Q: What does HSE06 hybrid DFT give for rhombohedral B1 Cd3 N1 O3 (space group #160)?
A: The calculated Eg is 1.4 eV.

Task: estimate the HSE06 hybrid DFT result for monoclinic In1 Mg5 O30 Rh1 Sn11 (space group #8).
Answer: calculated Eg 2.0 eV

Task: estimate the r2SCAN meta-GGA result for a (11-21)-oriented surface of hexagonal Co3 Si1 Ti2 (space group #194).
Answer: surface formation energy 2.6 J/m²

Q: What does r2SCAN meta-GGA give for hexagonal Pd1 Sn1 (space group #194)?
A: The E_f is -0.5 eV per atom.

Task: estimate the r²SCAN's bands with HSE06's correction to the gap (with spin-orbit coupling) result for NaNbTe2 (space group P-6m2) (temperature: 300, doping: 20).
Answer: calculated CBM − VBM energy difference with spin-orbit interaction (negative for overlap) 0.60 eV

Q: What does r²SCAN, harmonic give for orthorhombic B3 O6 Y1 (space group #72)?
A: The lowest Γ-point optical phonon frequency (r2SCAN, negative if imaginary) is 53 1/cm, the r2SCAN maximum zone-center phonon frequency without the nonanalytic correction is 1418 1/cm, the lowest phonon frequency at cell-doubling wave vectors from r2SCAN (negative values denote imaginary modes) is -62 1/cm, the largest imaginary phonon frequency (r2SCAN, given as negative, 0 if none) is -62 1/cm and the maximum phonon wavenumber at the r2SCAN level is 1547 1/cm.

Task: estimate the r2SCAN meta-GGA result for rhombohedral Ca4 Li4 S5 Si2 (space group #166).
Answer: incompressibility 56 GPa

Q: What does r2SCAN meta-GGA give for trigonal Hf4 La3 O24 Rb1 Sb2 Te2 (space group #147) (face: (1 0 4))?
A: The area-weighted mean surface energy from the Wulff construction is 0.62 J/m², the fraction of the Wulff shape covered by the predominant {hkl} family is 58 %, the flatness of the Wulff polyhedron is 3.43, the elongation of the equilibrium crystal shape is 1, the Wadell sphericity of the Wulff polyhedron is 0.70 and the formation energy E_f of 5 nm NPs is -2.609 eV per atom.

Q: What does r2SCAN meta-GGA give for triclinic Au1 Na7 O12 Si4 (space group #1)?
A: The E_f is -2.4 eV per atom.

Task: estimate the r2SCAN meta-GGA result for trigonal In1 S9 Sc8 Se3 (space group #164).
Answer: shear modulus G 19 GPa and Young modulus 46 GPa

Q: What does r²SCAN+rVV10 give for monoclinic Sc5 Te7 (space group #11)?
A: The net spin moment is 0.0 Bohr magnetons per atom.

Q: What does r²SCAN+rVV10 give for CdI2-type GeI₂ (space group #164)?
A: The shear modulus G is 11 GPa and the Young modulus is 27 GPa.

Task: estimate the r2SCAN meta-GGA result for hexagonal B24 Cs1 N6 Sb6 Sc21 (space group #189).
Answer: E_f -1.1 eV per atom

Q: What does r2SCAN meta-GGA give for monoclinic O15 Ti8 (space group #12)?
A: The V/N is 12 Å3/atom.
In the lab, O15 Ti8 (P-1) shows a volume of 10.51 Å³/atom (diffraction).

Q: What does r2SCAN meta-GGA give for a (010)-oriented surface of orthorhombic Cl9 Ga1 Tl2 (space group #20)?
A: The ionization potential (semilocal DFT) is 8.58 eV and the semi-local DFT electron affinity (EA) is 7.06 eV.

Task: estimate the r2SCAN meta-GGA result for rhombohedral Ba4 H6 Lu3 Na1 O6 (space group #148).
Answer: E_f -2.1 eV per atom